Calculated properties

At the DFT (PBEsol) level, S<sub>3</sub>SbTl<sub>3</sub> in R3m shows a lattice constant a of 9.374 Å and a lattice constant c of 7.368 Å. In experiments on it, a = 9.519, c = 7.364 Å (diffraction).